First-principles data

formula	space group	system	theory	formation energy [eV per atom]	measured
Zn₂BeS₃	Cc	-	r2SCAN+rVV10	-1.04	-
K₆FeW₂O₁₂	C2/m	-	r2SCANh	-2.04	-
ScInAl2O6	P-3m1	-	DFT-r2SCAN	-3.01	-
chalcostibite copper antimony disulfide	-	-	r2SCAN+D4	-0.33	formation enthalpy = -127 kJ/mol (at 298 K, by electromotive force measurements)
silicon	C2/m	-	DFT-r2SCAN	0.09	-
Hg₇In₂Se₈S₂	P4̄	-	r2SCAN+rVV10	-0.35	-
cesium phosphate	P2₁3	-	DFT-r2SCAN	-2.33	Cs3PO4 (Pnma): formation enthalpy = -1909 kJ/mol, or -2.473 eV/atom (298 K)
BaCaGeO4	Pnma	-	r2SCAN+rVV10	-2.79	-
lithium indium diselenide	R3̄m	no spin	r2SCAN+rVV10	-0.99	-
ZnZrSn₅O₁₃	C2/m	-	DFT-HSE06	-1.91	-
KYNb₂Cl₁₂	P4/mcc	-	r2SCAN+rVV10	-1.87	-
Ba₁₅V₃₂O₇₇(AsO₃)₂(SeO₃)₁₅	Pm	-	DFT-r2SCAN	-2.29	-
NaInSe	Cmcm	-	DFT-r2SCAN	-0.88	-
LuY₁₂Mg₄₅	R3m	-	DFT-r2SCAN	-0.06	-
LaScGe	I4/mmm	-	DFT-PBEsol	-0.74	-
Ba₁₈Y₁₁Mo₆SbO₅₄	P1̄	-	DFT-r2SCAN	-3.13	-